Simulation summary

At the rev-vdW-DF2 level, Ge2SbGaTe5 in P3m1 (+0.75% biaxial strain in the (0001) plane) shows a density of states N(E) averaged over approximately EF ± 0.2 eV of 0.287 states/eV per atom. At the PET-OMat-S (machine-learned potential) level, Cu2Co5Ni in P4/mmm (remark: without LO-TO splitting) shows a highest Γ-point phonon frequency of 264 cm^-1. According to DFT (r2SCAN), marcasite iron(II) disulfide ((001)-plane biaxial strain: -1.5%) has a direction-averaged hole mass mh (harmonic mean) of 0.822 m_e, a strain energy of 7.831 meV/atom and an avg. in-plane stress (+ = tension) of -5.977 GPa. According to DFT-PBE, In in Im-3m has a V/N of 28 Å³/atom. Experimentally, In (I4/mmm) has a volume of 26.14 Å³/atom (diffraction). According to AM05, LiInSeTe in I212121 ((001)-plane biaxial strain: +1.5%) has a theoretical bandgap energy of 1.5 eV. According to EAM (force field), Ta6AuAg in Pm-3 has a V/N of 19 Å³/atom. According to DFT (r2SCAN), Hf2CGe in Imm2 has a heat of formation of -0.2 eV/atom. At the DFT (LDA) level, AgCuCoSn in F-43m shows a density of states N(E) averaged over approximately EF ± 0.2 eV of 0.711 states/eV per atom, an average vF of 4.652 10⁵ m/s and a largest on-site spin moment of 0.000 Bohr magnetons. According to DFT-PBEsol, ordered Sn0.5Si0.5O2 in Cmmm ((001)-plane biaxial strain: -3%) has a strain energy of 25.97 meV/atom and an avg. in-plane stress (+ = tension) of -14.18 GPa. According to DFT-PBE, LaTaO4 in Cmmm has a ρ of 7.062 g/cm³, a nearest-neighbor distance averaged over all atoms of 2.066 angstrom, a cell parameter a of 7.282 angstrom, a cell length b of 7.507 angstrom, a lattice parameter c of 3.302 angstrom and a ⟨dNN⟩ (La site, 6-fold coordination) of 2.399 angstrom. At the GFN1-xTB (tight binding) level, alpha-silicon nitride (+3% (11-20) biaxial strain, out-of-plane dimension fixed) shows a direction-averaged hole mass mh (harmonic mean) of 3.183 m_e, a strain energy of 27.26 meV/atom and an avg. in-plane stress (+ = tension) of 11.98 GPa. According to DFT-PBE, Ca2ZrTiO6 in P4/mmm (in the unit cell of Pb2ZrTiO6) has a nearest-neighbor distance averaged over all atoms of 2.155 angstrom and a ⟨dNN⟩ (Ca site, 12-fold coordination) of 2.892 angstrom.